At the r2SCAN meta-GGA level, CdGeBi2 (I-42d, No. 122) shows a volumetric mass density of 7.186 g/cm3, an average nearest-neighbor distance of 2.796 Å, a lattice parameter a of 6.624 Å, a c of 12.70 Å and a Cd-site bond length averaged over the 4 nearest neighbours of 2.901 Å.
At the DFT-LDA level, C17H22B10 (P-1, No. 2) (at a pressure of 0.5 GPa) (remark: doubtful) shows a harmonic mean of the directional hole effective masses of 4.349 m_0.
At the HSE06 hybrid DFT level, NiSe2 (P6_3/mmc, No. 194) shows a theoretical electronic band gap of 0.0 eV.
At the r2SCAN+D3(BJ) level, GeF4 (C2/c, No. 15) (+3% equibiaxial strain in (010)) shows an E_strained − E_unstrained of 1.756 meV atom⁻¹ and an average in-plane stress (σxx + σyy)/2 (tensile > 0) of 0.613 GPa.
At the revPBE0 level, Sr3Al2O6 (I4/mmm) (+2.4% biaxial strain in the (100) plane) shows a theoretical electronic band gap of 4.3 eV. Experimentally, unstrained Sr3Al2O6 (Pa-3) has a band gap of 6.3 eV.
At the r2SCAN meta-GGA level, AuK2Cs3Sb2 (R-3m, No. 166) shows a mean atomic volume of 41 Å³/atom.
At the MACE-MPA-0 (machine-learned potential) level, YbCl2 (Pnnm) (on the lattice of YbBr2) (remark: doubtful) shows a bulk elastic modulus of 11 GPa.
According to r2SCAN+rVV10, Ta4P5 (I4/m) has a density of states N(E) averaged over approximately EF ± 0.2 eV of 0.442 states/eV per atom.
According to GGA-PBEsol, Zn3Li4 (P6/mmm, No. 191) has a density of states N(E) averaged over approximately EF ± 0.2 eV of 0.340 states/eV per atom and an energy relative to the I4/mmm phase of -42.34 meV atom⁻¹.
According to GGA-PBEsol, GaInCo4Y4 (C2, No. 5) (FM ordering) has a ΔEf of -0.4 eV atom⁻¹.
According to r2SCAN+rVV10, CO2 (R-3c, No. 167) (at a pressure of 1 GPa) has a mean atomic volume of 13 Å³/atom. In the lab, CO2 (Pa-3) at ambient pressure shows a volume of 14.82 Å³/atom (150 K, diffraction).
According to HSEsol, SrAu2Ga2 (Fddd) has a theoretical electronic band gap of 0.0 eV.
At the vdW-DF2 level, LiMgLa2Ru2Si4 (C222) shows a theoretical electronic band gap of 0.0 eV.
According to GGA-PBEsol, NpCs2I6 (Fm-3m, No. 225) has a mean atomic volume of 45 Å³/atom.
According to AM05, InPd5Hf4 (P4/mmm, No. 123) has a density of states N(E) averaged over approximately EF ± 0.2 eV of 0.782 states/eV per atom.
According to r2SCAN meta-GGA, MnCrV4 (P4/mmm, No. 123) (+1.2% equibiaxial strain in (100)) has a density of states N(E) averaged over approximately EF ± 0.2 eV of 0.822 states/eV per atom and an average in-plane stress (σxx + σyy)/2 (tensile > 0) of 5.130 GPa.